DFT results

- CoPd in Pm, monoclinic: DFT-PBEsol distance from cobalt to the closest atom in its first coordination shell 2.459 Å, d$_{max}$ from Co to its first coordination shell 2.800 Å
- Be$_{3}$MnCoZn$_{3}$ in P$\bar{4}$m2, tetragonal: DFT (LDA) theoretical E$_{g}$ 0.0 eV
- HfO$_{2}$ in Pca2$_{1}$, orthorhombic, -3.6% biaxial strain in the (001) plane, other dimensions held: DFT-r2SCAN theoretical E$_{g}$ 5.0 eV; vs measured: unstrained HfO2 (monoclinic, P21/c): band gap = 5.8 eV
- AlCl3 (aluminum chloride) in C2/m, uniaxial strain ∥ [010]: -0.5%: PBE+D3(BJ) d$_{max}$ from Cl to its first coordination shell 2.331 Å, average strain perpendicular to the loading direction 0.095 %
- high-temperature clinoenstatite (MgSiO3) in C2/c, -1.5% biaxial strain in the (001) plane: PET-MAD-S 1.6 (machine-learned potential) energy difference ΔE with respect to the unstrained lattice 2.879 meV per atom, mean in-plane normal stress in the tension-positive convention -2.917 GPa
- CdSn$_{5}$S$_{6}$ in Cmm2, orthorhombic: rVV10 ρ 4.739 g/cm^3, mean nearest-neighbor separation 2.694 Å, unit cell dimension a 7.193 Å, b-axis length 21.54 Å, c 4.063 Å, mean S-site bond distance (CN = 4) 2.801 Å
- LuGaO$_{3}$ in P6$_{3}$/mmc, hexagonal, -0.8% biaxial strain in the (11-20) plane: DFT-PBE unit cell dimension a 3.444 Å, c 11.63 Å, ρ 8.073 g/cm^3, mean nearest-neighbor separation 1.994 Å, distance from lutetium to the closest atom in its first coordination shell 2.219 Å, d$_{max}$ from Lu to its first coordination shell 2.231 Å; vs measured: unstrained LuGaO3 (phase not stated): density = 8.8 g/cm³
- tetragonal PbO, -1.5% biaxial strain in the (001) plane, other dimensions held: DFT (LDA) lowest optical phonon frequency at Γ (imaginary shown as negative) 93.20 cm-1
- ordered Zr$_{0.25}$Ti$_{1.75}$N in Amm2, orthorhombic: DFT-PBE unit cell dimension a 6.144 Å, b-axis length 7.013 Å, c 7.181 Å, ρ 5.177 g/cm^3, mean nearest-neighbor separation 2.079 Å, distance from titanium to the closest atom in its first coordination shell 2.050 Å
- CoPdNi2Ge4 in Pm, +0.75% uniaxial strain along [100]: DFT-PBEsol atomic volume 14 Å³ per atom
- Cr$_{2}$Tl in I4/mmm, tetragonal, -3% biaxial strain in the (001) plane: DFT-PBEsol atomic volume 15 Å³ per atom
- BaCrSb2 in I4/mmm, -0.75% uniaxial strain along [001]: DFT-PBE DOS within ~0.2 eV of E$_{F}$ 0.784 states/eV per atom, maximum atom-resolved spin moment 3.280 Bohr magnetons, energy difference ΔE with respect to the unstrained lattice 0.211 meV per atom, uniaxial stress (tension positive) -0.235 GPa
- TiW2NbO8 in Pmmm, +2% uniaxial strain along [010]: DFT-r2SCAN unit cell dimension a 2.800 Å, b-axis length 6.993 Å, c 6.931 Å, ρ 7.788 g/cm^3, mean nearest-neighbor separation 1.994 Å, distance from tungsten to the closest atom in its first coordination shell 1.965 Å
- Y$_{3}$Fe$_{3}$Co$_{10}$C$_{2}$ in P6/mmm, hexagonal: DFT-PBE magnetization M 0.8 μB/atom
- GaIn$_{2}$Sb$_{3}$ in P3m1, trigonal: DFT-PBE formation energy per atom -0.1 eV per atom
- Hg2SO4 in P2/c, -3% biaxial strain in the (001) plane, other dimensions held: PBE0@PBE theoretical E$_{g}$ 4.0 eV
- ordered Mg$_{0.5}$Cd$_{0.5}$CuO$_{2}$ in Pm, monoclinic, Pm order with 46% unlike pairs: DFT-PBEsol DOS within ~0.4 eV of E$_{F}$ 0.558 states/eV per atom, spin polarization P close to the Fermi level -23.22 %, maximum atom-resolved spin moment 0.367 Bohr magnetons
- PbZn$_{2}$S$_{2}$Se in P3m1, trigonal: WC (remark: doubtful: it includes the strain energy of another functional's geometry) formation energy per atom -0.6 eV per atom
- SnMoTe$_{4}$ in P3m1, trigonal: MACE-MPA-0 (machine-learned potential) (remark: doubtful: it includes the strain energy of another functional's geometry) formation energy per atom 0.0 eV per atom
- IrCuAl in Fmmm, orthorhombic: WC DOS within ~0.2 eV of E$_{F}$ 0.431 states/eV per atom
- MnSn3Te4 in Pm-3m: DFT-r2SCAN maximum atom-resolved spin moment 4.613 Bohr magnetons
- Sb2OS2, sheet, +4.8% uniaxial strain in its plane, at right angles to a shortest lattice vector: MACE-MPA-0 (machine-learned potential) energy difference ΔE with respect to the unstrained lattice 5.969 meV per atom, uniaxial stress as force per unit width (positive for tension) 0.894 N/m
- Cu$_{3}$Co$_{3}$Ni$_{4}$ in P4mm, tetragonal: WC DOS within ~0.2 eV of E$_{F}$ 1.000 states/eV per atom, spin polarization P close to the Fermi level -54.93 %, maximum atom-resolved spin moment 1.731 Bohr magnetons
- Cs2AgYI6 in P4/mmm: PET-OMAD-S (machine-learned potential) bulk elastic modulus 15 GPa
- 3R-WS2 in R3m: DFT (LDA) theoretical E$_{g}$ (direct) 1.970 eV; vs measured: smallest direct gap = 2.06 eV (3R, 77 K, A exciton transition energy, exciton binding not added)
- Tl$_{6}$AsSbO$_{6}$ in Cm, monoclinic, at 2 GPa: DFT-PBE unit cell dimension a 6.726 Å, b-axis length 8.684 Å, c 10.16 Å, ρ 8.666 g/cm^3, mean nearest-neighbor separation 2.202 Å, distance from oxygen to the closest atom in its first coordination shell 1.812 Å
- Cu$_{3}$Se$_{2}$Te in P3m1, trigonal, +3% biaxial strain in the (0001) plane: DFT-PBEsol DOS within ~0.4 eV of E$_{F}$ 0.362 states/eV per atom, energy difference ΔE with respect to the unstrained lattice 12.97 meV per atom
- Mg2FeOF4 in Cmcm: PBE+U atomic volume 13 Å³ per atom
- Sn$_{2}$CGe in Pmm2, orthorhombic: DFT (LDA) (remark: doubtful) DOS within ~0.2 eV of E$_{F}$ 0.273 states/eV per atom, mean carrier speed at the Fermi energy 8.208 10⁵ m/s
- Li$_{2}$Co$_{3}$Ni$_{3}$C$_{2}$ in P$\bar{4}$m2, tetragonal: PET-OMat-S (machine-learned potential) lowest optical phonon frequency at Γ (imaginary shown as negative) 104.0 cm-1
- hieratite (K$_{2}$SiF$_{6}$): SevenNet-0 (machine-learned potential) atomic volume 16 Å³ per atom; vs measured: volume = 14.99 Å³/atom (diffraction)
- RuO2 in Pa-3: SevenNet-l3i5 (machine-learned potential) atomic volume 10 Å³ per atom; vs measured: RuO2 (P42/mnm): volume = 10.45 Å³/atom (diffraction)